Within r2SCAN+rVV10 with independent particles and HSE06's gap, at long wavelengths, Zn4Sn2SeS3Cl8 (Pm) is found to have a static birefringence Δn (IPA) of 0.103 and a zero-frequency IPA refractive index n(0) of 2.11.
Within r2SCAN+rVV10 with independent particles and HSE06's gap, at long wavelengths, DyHS (#194) is found to have a static birefringence Δn (IPA) of 0.065 and a zero-frequency IPA refractive index n(0) of 2.62.
HoCuO3 (Pbcm) was studied in r2SCAN+U with independent particles and r2SCAN+U's gap, at long wavelengths, where its static birefringence Δn (IPA) equals 0.577 and its zero-frequency IPA refractive index n(0) equals 2.70.
MgMo2O6 (#136) was studied in an independent-particle absorption spectrum (r2SCAN, shifted to HSE06's gap), where its static birefringence Δn (IPA) equals 0.246, its polarization anisotropy of the absorption onset equals 0.00 eV, its zero-frequency IPA refractive index n(0) equals 2.69, its ε∞ (IPA) equals 7.25, its photovoltaic efficiency limit for an absorber thickness of 50 nm equals 9.9 % and its theoretical optical absorption edge minus bandgap equals 0.24 eV.
LaZn2NbN4 (#152) was studied in r2SCAN with independent particles and HSE06's gap, at long wavelengths, where its static birefringence Δn (IPA) equals 0.011 and its zero-frequency IPA refractive index n(0) equals 2.61.
Within r2SCAN with independent particles and HSE06's gap, at long wavelengths, ε-GaSe is found to have a static birefringence Δn (IPA) of 0.015 and a zero-frequency IPA refractive index n(0) of 2.72. In experiments on it, the size of the birefringence is 0.34 and the refractive index is 2.993 (at 630 nm, in the basal plane, quoted from Abdullaev 1975).
Ba2CuO3 (#12) was studied in r2SCAN+U with independent particles and r2SCAN+U's gap, at long wavelengths, where its static birefringence Δn (IPA) equals 2.303 and its zero-frequency IPA refractive index n(0) equals 3.13.
Within r2SCAN with independent particles and HSE06's gap, at long wavelengths, KBeInSiS4 (C2) is found to have a static birefringence Δn (IPA) of 0.108 and a zero-frequency IPA refractive index n(0) of 2.22.
MgHgO2 (R-3m) was studied in r2SCAN with independent particles and HSE06's gap, at long wavelengths, where its static birefringence Δn (IPA) equals 0.366 and its zero-frequency IPA refractive index n(0) equals 2.22.
Li2Tl12TiNb6O24 (#12) was studied in r2SCAN with independent particles and HSE06's gap, at long wavelengths, where its static birefringence Δn (IPA) equals 0.069 and its zero-frequency IPA refractive index n(0) equals 2.11.
Within r2SCAN with independent particles and HSE06's gap, at long wavelengths, SnMoO4 (#88) is found to have a static birefringence Δn (IPA) of 0.194 and a zero-frequency IPA refractive index n(0) of 2.53.
Within r2SCAN with independent particles and HSE06's gap, at long wavelengths, Hg2MoO4 (#13) is found to have a static birefringence Δn (IPA) of 0.352 and a zero-frequency IPA refractive index n(0) of 2.14.
ordered Cd0.5Zn0.5SiAs2 (#82) was studied in r2SCAN with independent particles and HSE06's gap, at long wavelengths, where its static birefringence Δn (IPA) equals 0.007 and its zero-frequency IPA refractive index n(0) equals 3.23.
Na2Ca5Si4S8 (#164) was studied in r2SCAN+rVV10 with independent particles and HSE06's gap, at long wavelengths, where its static birefringence Δn (IPA) equals 0.084 and its zero-frequency IPA refractive index n(0) equals 2.39.
Ti3O4 (#12) was studied in r2SCAN+U with independent particles and r2SCAN+U's gap, at long wavelengths, where its static birefringence Δn (IPA) equals 0.946 and its zero-frequency IPA refractive index n(0) equals 3.16.
Dy9S8F11 (#194) was studied in r2SCAN+rVV10 with independent particles and HSE06's gap, at long wavelengths, where its static birefringence Δn (IPA) equals 0.007 and its zero-frequency IPA refractive index n(0) equals 2.21.
La5Mo2O12 (C2) was studied in r2SCAN+U with independent particles and r2SCAN+U's gap, at long wavelengths, where its static birefringence Δn (IPA) equals 0.161 and its zero-frequency IPA refractive index n(0) equals 2.19.
Within r2SCAN with independent particles and G0W0's gap, at long wavelengths, CaHg(O2)2 (#14) is found to have a static birefringence Δn (IPA) of 0.034 and a zero-frequency IPA refractive index n(0) of 2.00.
W2S7 (P3m1) was studied in r2SCAN with independent particles and HSE06's gap, at long wavelengths, where its static birefringence Δn (IPA) equals 0.606 and its zero-frequency IPA refractive index n(0) equals 3.03.
Ac3RhO7 (#63) was studied in an independent-particle absorption spectrum (r2SCAN, shifted to HSE06's gap), where its static birefringence Δn (IPA) equals 0.125, its polarization anisotropy of the absorption onset equals 0.00 eV, its zero-frequency IPA refractive index n(0) equals 2.60, its ε∞ (IPA) equals 6.74, its photovoltaic efficiency limit for an absorber thickness of 50 nm equals 16.9 % and its theoretical optical absorption edge minus bandgap equals 0.16 eV.
Within r2SCAN with independent particles and HSE06's gap, at long wavelengths, Tl2TaNbO6 (Imma) is found to have a static birefringence Δn (IPA) of 0.014 and a zero-frequency IPA refractive index n(0) of 2.51.
SrLaTaVO6 (#7) was studied in r2SCAN+U with independent particles and r2SCAN+U's gap, at long wavelengths, where its static birefringence Δn (IPA) equals 0.028 and its zero-frequency IPA refractive index n(0) equals 2.40.
TaSiO4 (#12) was studied in r2SCAN with independent particles and G0W0's gap, at long wavelengths, where its static birefringence Δn (IPA) equals 0.751 and its zero-frequency IPA refractive index n(0) equals 2.32.
Within r2SCAN with independent particles and HSE06's gap, at long wavelengths, Ge2Se3 (Cmcm) is found to have a static birefringence Δn (IPA) of 0.118 and a zero-frequency IPA refractive index n(0) of 2.66.